MACE-MPA-0 (machine-learned potential) predicts that hexagonal InGaO3 [P63/mmc] has a formation enthalpy of -1.9 eV/atom.
DFT-PBEsol predicts that La2Ni4AsPN2 [Amm2] has an electronic density of states near the Fermi level (within about 0.4 eV) of 0.671 states/eV per atom, a Hill-averaged shear modulus GH of 86.81 GPa, a Hill-averaged Young's modulus of 221.2 GPa, an ω_max(Γ) of the simulation cell of 542.9 cm^-1, an energy of mixing ΔE_mix (reference states: LaNi2AsN and LaNi2PN, both in space group Cmcm) of -0.349 meV per atom and a Poisson's ratio (Voigt–Reuss–Hill average) of 0.274.
r2SCAN+rVV10 predicts that ScHfSn [P4/nmm, #129] has a volume per atom of 23 A^3/atom.
DFT-PBEsol predicts that KCu3O2 [P2, #3] (remark: doubtful) has a mean electronic dielectric constant ε∞ of 5.906 and a mean long-wavelength refractive index of 2.430.
DFT-PBEsol predicts that Hg2SSe [I-42d, #122] (remark: without LO-TO splitting) has a highest optical phonon frequency at Γ of 262 cm^-1.
DFT-r2SCAN gives CaMg2PdPt [Cmcm, #63] an electronic density of states near the Fermi level (within about 0.4 eV) of 0.338 states/eV per atom, an ω_max(Γ) of the simulation cell of 335.9 cm^-1 and an energy of mixing ΔE_mix (reference states: CaMg2Pt2 and CaMg2Pd2, both in space group I4/mmm) of -2.149 meV per atom.
DFT-r2SCAN gives C15 NbCr2 [Fd-3m, #227] (-2.4% uniaxial strain along [110]) a volume per atom of 14 A^3/atom. Experiment gives unstrained NbCr2 (Fd-3m) a volume of 14.13 Å³/atom (diffraction).
HSE12+SOC gives Ba2IrO4 [I4/mmm, #139] (+1% biaxial strain in the (110) plane, other dimensions held) a calculated VBM–CBM gap of 0.0 eV. Experiment gives Ba2IrO4 (I4/mmm) a band gap of 0.11 eV (film, 295 K, optical absorption edge).
DFT-r2SCAN gives CaZn2Si [R-3m, #166] a (ρλ)_ab of 12.51 10⁻¹⁶ Ω m² and a ρ × λ parallel to the c axis of 15.56 10⁻¹⁶ Ω m².
DFT-HSE06 gives Cs2NaLiMn2Te4 [C222, #21] (remark: not the ground state) a mass per unit volume of 4.353 g/cm^3, an avg. NN distance rNN of 3.041 angstrom, a cell parameter a of 6.665 angstrom, a length of lattice vector b of 15.74 angstrom, a c of 6.663 angstrom and a mean Li–neighbor distance (4 nearest neighbors) of 2.752 angstrom.
DFT-PBEsol gives BaPdO3 [P63mc, #186] a bulk modulus K of 69 GPa.
DFT-PBEsol gives EuPd2Pt2Ag [Imm2, #44] a mass per unit volume of 13.60 g/cm^3, an avg. NN distance rNN of 2.792 angstrom, a cell parameter a of 5.291 angstrom, a length of lattice vector b of 5.305 angstrom, a c of 7.507 angstrom and an average distance from the Eu site to its 16 nearest neighbors of 3.143 angstrom.
DFT-r2SCAN gives Sr2CN2I2 [C2/m, #12] a mass per unit volume of 3.797 g/cm^3, an avg. NN distance rNN of 2.221 angstrom, a cell parameter a of 9.742 angstrom, a length of lattice vector b of 4.376 angstrom, a c of 9.668 angstrom and an angle between the a and c axes of the conventional cell of 95.41 °.
DFT-PBEsol predicts that YScSe2 [Cm, #8] has a volume per atom of 21 A^3/atom.
HSE12s predicts that FeCoPt2 [P4/mmm] has a calculated VBM–CBM gap of 0.0 eV.
r2SCAN+D3(BJ) gives CaSnSe3 [Pnma, #62] (remark: doubtful) a mean electronic dielectric constant ε∞ of 11.39 and a mean long-wavelength refractive index of 3.375.
HISS predicts that RbLiTeBr6 [P312] (on the lattice of RbLiTeCl6) has a calculated VBM–CBM gap of 3.5 eV.
MACE-MPA-0 (machine-learned potential) predicts that Ba5Sb2OS [P4/mmm] has a bulk modulus K of 32 GPa.
DFT-PBEsol gives K2InCoO4 [Cm, #8] (remark: doubtful) a mh* (harmonic average over directions) of 4.768 m_0.
HSE12s+SOC predicts that W3NbC2Si2 [P3m1, #156] has an electronic density of states near the Fermi level (within about 0.2 eV) of 0.382 states/eV per atom.
r2SCAN+SOC predicts that caesium hexafluoroosmate(V) (CsOsF6) [R-3, #148] has a magnetic moment per atom of 0.4 μ_B/atom.
DFT-PBEsol gives Co2Sn3Pb [Fmm2, #42] a formation enthalpy of 0.0 eV/atom.
TASK gives Ba3La4O9 [R32, #155] a conduction-band effective mass of 1.03 m_0.
DFT-HSE06 predicts that BePb4SSe4 [R3m, #160] has a volume per atom of 33 A^3/atom.
optB88-vdW gives Sc4PAs3 [Cmmm] (+1.5% uniaxial strain along [010]) an electronic density of states near the Fermi level (within about 0.2 eV) of 0.128 states/eV per atom.
DFT-r2SCAN gives Ca3Zn2P4 [C2/m, #12] a formation enthalpy of -1.0 eV/atom.
DFT-PBEsol predicts that YNi2Zn [P63/mmc, #194] has a formation enthalpy of -0.4 eV/atom.
PET-OMAD-S (machine-learned potential) gives KLiSnS2 [C2/m, #12] a formation enthalpy of -1.0 eV/atom.
DFT-HSE06 gives V3Zn4 [P6/mmm] a frequency of the lowest Γ-point optical mode (negative values denote imaginary frequencies) of 93.42 cm^-1.
optB88-vdW gives Ca2Zn2GeSn [P-6m2] a volume per atom of 24 A^3/atom.
MACE-MPA-0 (machine-learned potential) gives ZnCd4S2Te3 [R3m, #160] a formation enthalpy of -0.5 eV/atom.
PET-OMat-S (machine-learned potential) predicts that Sc2RuPt [P4/mmm, #123] has a formation enthalpy of -0.9 eV/atom.